First-principles data

At the PBE level, orthorhombic NbTiO4 (Pmn21, #31) (remark: doubtful) shows a density of states N(E) averaged over approximately EF ± 0.4 eV of 0.452 states/eV per atom. According to PBEsol, Mo6PbS8 (R-3) (+1.2% biaxial strain in the (0001) plane) has a lattice parameter a of 9.190 Å, a lattice parameter c of 11.37 Å, a ρ of 6.224 g/cm³, an average nearest-neighbor distance of 2.422 Å, a shortest Mo nearest-neighbour distance of 2.373 Å and a first-shell Mo bond distance (max.) of 2.741 Å. As measured, unstrained Mo6PbS8 (R-3) has a = 9.198, c = 11.442 Å (diffraction). As measured, unstrained Mo6PbS8 (Chevrel, R-3) has a density of 6.18 g/cm³.